Simulation summary

In the lab, LiPd (P-6m2) shows a volume of 13.76 Å³/atom (diffraction). Calculations on LiPd (P-6m2) with CHGNet 0.3.0 (machine-learned potential) yield an average volume per atom of 14.0 Å³/atom.

With DFT (PBEsol), we obtain for Ba2HgMgO4 (P4/mmm) an average volume per atom of 18.3 Å³/atom.